DFT results

RaSr2Se3 in P-3m1, no. 164, +1% (11-20) biaxial strain by HSE06 hybrid DFT => computed band gap 2.99 eV
CsRb2InBr2Cl2 in P2/m by SCAN+rVV10 (remark: doubtful) => hole mass (harmonic mean over directions) 2.017 m_e
ordered Hg0.5Zn0.5Te in I-42d, no. 122, pressure: 3 GPa by HISS => computed band gap 1.59 eV
Nb5Ag in P4/mmm, no. 123 by TM => volume 17.8 Å³/atom
Hg2Zn4S5Se in R3m by r²SCAN+D3(BJ)+SOC (remark: doubtful: it includes the strain energy of another functional's geometry) => formation energy -0.72 eV/atom
TaZrCrRu in P4mm, no. 99 by OFR2 => volume 15.9 Å³/atom
B-V2O5, +3% (010) biaxial strain by r²SCAN+D3(BJ)-ATM => energy relative to the unstrained cell 15.18 meV/atom, mean in-plane stress, positive in tension 7.746 GPa
V2CuGa in Pmmm by PET-MAD-S 1.6 (machine-learned potential) => formation energy -0.12 eV/atom
CoCuPt8 in Cmmm by PBEsol+SOC => density of states within about 0.4 eV of the Fermi level 1.363 states/eV per atom, largest spin moment on one atom 1.883 μB, largest orbital moment on one atom, in size 0.089 μB
Ag2ScSn in P4/mmm, no. 123 by SOGGA => lowest optical phonon at the zone centre (negative if imaginary) 88.07 cm⁻¹
SnPb4Se4Te in R3m by r²SCAN+rVV10 (remark: without LO-TO splitting) => highest zone-center phonon frequency 153 cm-1
MgNbVO2F8 in Cm, no. 8, +3.6% strain applied along the [100] axis by r²SCAN+rVV10 => volume 14.8 Å³/atom
ZnBi2F8 in C2/m, no. 12 by SevenNet-l3i5 (machine-learned potential) => lowest optical phonon at the zone centre (negative if imaginary) 68.76 cm⁻¹
ordered BeMgSe0.5Te1.5 in P-4m2, no. 115 by DD-RSH-CAM => computed smallest direct gap 3.192 eV
MgCd4ZnSe6 in P3m1, no. 156 by r2SCAN meta-GGA => hole mass (harmonic mean over directions) 0.341 m_e
ordered Hf0.5Zr0.5O2 in Pc, no. 7, +1% (001) biaxial strain, out-of-plane dimension fixed by DSH+SOC => computed smallest direct gap 6.838 eV
NiRhAl3 in Cmcm, no. 63 by r2SCAN meta-GGA => formation energy -0.72 eV/atom
AgLi2AsS4 in I-42m, no. 121 by GGA-PBEsol => lowest optical phonon at the zone centre (negative if imaginary) 48.79 cm⁻¹, mean electronic relative permittivity 6.514, mean lattice thermal conductivity at 300 K 1.843 W/(m K), lattice thermal conductivity across the c axis at 300 K 2.061 W/(m K), mean lattice thermal conductivity at 300 K with a single isotope of each element 1.850 W/(m K), long-wavelength refractive index (mean over directions) 2.552
Hf3TiCN3 in Pm-3m, no. 221 by GGA-PBEsol => volume 11.2 Å³/atom
RuPdO2 in R-3m by r2SCAN meta-GGA (remark: doubtful: two programs disagree under PBEsol) => resistivity times mean free path, ρλ (along c) 86.58 10⁻¹⁶ Ω m²
MgSc2Se4 in I-42m, no. 121 by HSE06 hybrid DFT => computed smallest direct gap 3.142 eV; vs lab value: MgSc2Se4 (Fd-3m): band gap = 2.3 eV (powder, optical absorption)
NaO in C2/m, no. 12 by HSE06 hybrid DFT => computed band gap 4.01 eV
AuGaSeS in C2, no. 5 by GGA-PBEsol => static dielectric constant 10.4
SrCu3Si2 in P6/mmm, no. 191 by optB88-vdW => volume 16.6 Å³/atom